Calculated properties

Ti₂Ni₂GeSi (space group No. 31) | PBE | lattice constant a 3.707 Å | lattice constant b 6.222 Å | lattice constant c 7.096 Å | density 6.369 g/cm³ | mean distance to the nearest neighbour 2.422 Å
CuRhAl (space group Pmmm), on the lattice of RuRhAl | PBEsol | calculated band gap 0.00 eV
thallium monotelluride (space group No. 140), -2% biaxial strain parallel to (100) | PBE | mean in-plane stress, positive in tension -0.924 GPa
zinc germanium nitride (space group No. 160), +1% axial strain in the [0001] direction | PET-OMAD-S+D3(BJ) (machine-learned potential) | volume 11.3 Å³/atom; vs expt.: unstrained ZnGeN2 (Pna21): volume 11.40 Å³/atom (diffraction)
Ba₂SrHf₃O₉ (space group No. 123) | MACE-MPA-0 (machine-learned potential) (remark: without LO-TO splitting) | top optical phonon 785 cm-1
Sb₃B₅N₈ (space group No. 156), at the lattice parameters of Al₃B₅N₈ | PBE+D3(BJ) | calculated band gap 0.00 eV
B₂NAs (space group No. 187) | rev-vdW-DF2 | density 3.434 g/cm³ | mean distance to the nearest neighbour 1.765 Å | lattice constant a 3.057 Å | lattice constant c 6.605 Å | mean distance from the As site to its 3 nearest neighbours 1.765 Å
zirconium titanate (space group No. 11), at 6 GPa | PBEsol (remark: doubtful: the cell's symmetry or starting geometry may have kept it from a lower structure) | volume 10.4 Å³/atom
Sr₂TaO₂S₂ (space group No. 44) | PBE | density 5.375 g/cm³ | mean distance to the nearest neighbour 2.348 Å | lattice constant a 4.064 Å | lattice constant b 4.782 Å | lattice constant c 14.38 Å | mean distance from the Ta site to its 3 nearest neighbours 2.003 Å
theta-tantalum mononitride, +3% biaxial strain parallel to (0001) | PBE (remark: without LO-TO splitting) | top optical phonon 490 cm-1
La₃Mn₃Al₂C₂ (space group No. 115), at 12 GPa | PBEsol | change in volume -13.78 %
AgFeSnO₄ (space group No. 26) | r2SCAN | net moment 0.00 μB/atom
CrCo₃C₃ (space group No. 194) | PBE | lattice constant a 3.129 Å | lattice constant c 14.89 Å
GdLaNi₄ (space group No. 216) | PET-OMat-S (machine-learned potential) | energy of formation -0.35 eV/atom
InGaAlP₃ (space group No. 44), +3% biaxial strain parallel to (001) | GW (G0W0@PBE) | calculated band gap 1.92 eV
tetragonal BaTiO3 (space group P4mm), +1.5% biaxial strain in the (001) plane | PBE | volume 13.6 Å³/atom; vs expt.: unstrained BaTiO3 (P4mm): volume 12.81 Å³/atom (298 K, diffraction)